Crystal	Symmetry	System	measured	Functional	Calculated E_gap [eV]
Ga6AlP2As5	Cm, monoclinic	-	-	PBEsol0	2.14
ordered InSb0.25As0.75	P3m1, trigonal	-1.6% equibiaxial strain in (0001)	-	PBEsol0	0.75
Pb2TiSnO6	P4/mmm	-	-	HSE06	3.48
cubic SrTiO3	Pm-3m	+1.2% uniaxial strain along [111]	unstrained SrTiO3 (cubic perovskite, Pm-3m): band gap = 3.25 eV	GW (G0W0 from PBEsol)	3.33
ThZn2	P6/mmm, hexagonal	at the lattice parameters of ThNi2	-	rVV10	0.00
half-Heusler LiMgP	F-43m	-	band gap = 2.3 eV (cubic MgAgAs type (C1b, half-Heusler), powder, 300 K, UV-Vis diffuse reflectance)	HSE06@PBE	2.22
ordered Hf0.75Ti0.25O2	I-42m, tetragonal	-	-	HSE06	5.05
Al3AsSb2	P-4m2, tetragonal	-	-	HSE06@PBE	1.38
orthorhombic SrZrO3	Pnma, orthorhombic	-	-	r²SCAN+rVV10	4.25
Ta2O5	Pmmn, orthorhombic	+2.25% equibiaxial strain in (001)	unstrained Ta2O5 (phase not stated): band gap = 4.0 eV	PBEsol	2.06
wurtzite CdO	-	-	CdO (Fm-3m): optical gap = 2.29 eV (polycrystal, direct, Burstein-shifted, electron concentration 0.9 to 1.6e20 cm-3, photocurrent quantum yield spectra)	HSE06	1.09
GeSi2N4	R3m, rhombohedral	-	-	LDA	2.56